DFT results

orthorhombic tantalum hemicarbide (Ta2C) [Pbcn] by r²SCAN -> cell volume per atom 13.8 Å³/atom; vs expt.: Ta2C (P-3m1): volume 13.77 Å³/atom (293 K, diffraction)
henmilite (Ca2Cu[B(OH)4]2(OH)4) [P-1] by r²SCAN+rVV10 -> cell volume per atom 8.2 Å³/atom